Calculated properties

Calculations on 2H-ZnS (started as wurtzite) with GGA-PBE yield a calculated bandgap energy of 2.08 eV. Experimentally, it has a band gap of 3.91 eV (2H, 2 K, gap at Gamma).
With SevenNet-l3i5 (machine-learned potential), we obtain for Al4P2AsSb (Pmm2) (+1% uniaxial strain along [010]) a lowest q = 0 optical phonon frequency ν_opt (minus sign if imaginary) of 76.74 cm⁻¹.
With PBEsol0, we obtain for thortveitite-type Y2Si2O7 (+2.25% shear strain between [010] and [100]) (remark: doubtful: it includes the strain energy of another functional's geometry) a strain energy of 1.131 meV/atom.
With GGA-PBE, we obtain for Pt a bulk modulus B0 of 251 GPa. When it is measured, the bulk modulus is 278.3 GPa (300 K).
Calculations on CoFeF4 (Cmmm) (-2.4% uniaxial strain along [010]) with GGA-PBE (remark: doubtful) yield a lowest q = 0 optical phonon frequency ν_opt (minus sign if imaginary) of 75.77 cm⁻¹.
Calculations on 1T-SnSSe with HSE06@PBE yield a calculated bandgap energy of 1.40 eV. Measurements on SnSSe (alloy, P-3m1) find a band gap of 1.59 eV (nanostructure, diffuse reflectance).
With GGA-PBE, we obtain for Pb2TaScGe2 (C2) (+4.5% biaxial strain in the (100) plane, other dimensions held) a calculated bandgap energy of 0.00 eV.
With BLYP+D3(BJ), we obtain for ordered GaSe0.75S0.25 (R3m) an elastic stiffness coefficient c13 of 19.24 GPa, an elastic stiffness coefficient c33 of 66.80 GPa and an elastic stiffness coefficient c44 of 18.44 GPa.